First-principles data

In the lab, C14H4S12 (P-1) at ambient pressure shows a volume of 15.67 Å³/atom (292 K, diffraction). According to r2SCAN+rVV10, C<sub>14</sub>H<sub>4</sub>S<sub>12</sub> in P-1 (under 4 GPa) has a volume of 12.8 Å3/atom. At the EAM (force field) level, Au3Cu2 in P-3m1 shows a volume of 15.9 Å3/atom. According to GGA-PBEsol, RhMnZr<sub>2</sub> in P4/mmm (P4/mmm ordering, 33% unlike pairs) has a volume of 16.3 Å3/atom. According to OFR2, ordered Hf<sub>0.5</sub>Ti<sub>0.5</sub>As<sub>0.5</sub>Sb<sub>0.5</sub> in P6<sub>3</sub>mc has a volume of 20.6 Å3/atom. As measured, Nb (Im-3m) has a volume of 18.07 Å³/atom (diffraction). At the r²SCAN level, niobium shows a volume of 18.0 Å3/atom. According to r²SCAN, ordered ZnGe<sub>0.5</sub>Si<sub>0.5</sub>As<sub>2</sub> in I-42m has a volume of 22.0 Å3/atom. At the SevenNet-0 (machine-learned potential) level, Ag<sub>2</sub>CaGeO<sub>4</sub> in I222 shows a volume of 14.6 Å3/atom. According to optB88-vdW, TaHfSe<sub>4</sub> in P-3m1 has a volume of 24.4 Å3/atom. Measurements on Nb3In (Pm-3n) find a volume of 18.64 Å³/atom (diffraction). At the GGA-PBEsol level, Nb3In in P4/mmm shows a volume of 18.3 Å3/atom. According to GGA-PBEsol, Au3AlSbBi in P21/m has a volume of 21.5 Å3/atom. At the SevenNet-l3i5+D3(BJ) (machine-learned potential) level, PdCa<sub>4</sub>O<sub>6</sub> in R-3c shows a volume of 12.7 Å3/atom. At the r²SCAN level, NdCu2GeP in I4mm shows a volume of 16.7 Å3/atom.